DFT results

Compound, Space group, Case, Method, Result, expt.
ordered Ba₀.₅Ca₀.₅HfO₃, Imm2, "N at the O position (N_O) (site 2 of 3), 1 of 18 replaced", r²SCAN+rVV10, net magnetic moment of the simulation cell (spin only) 1 μB; largest local spin magnetic moment μ_spin 0.700 μB, -
TiMgO₃, P1̄, "(100) slab, 10.0 Å thick film", r²SCAN+rVV10, IP 5.9 eV, -
ordered BiSbS₀.₅Te₂.₅, P2/m, -, mBEEF, calculated energy gap 0.3 eV, -
LaSO, Cmce, -, CHGNet 0.3.0 (machine-learned potential), V/N 20 Å³ per atom, volume = 19.43 Å³/atom (diffraction)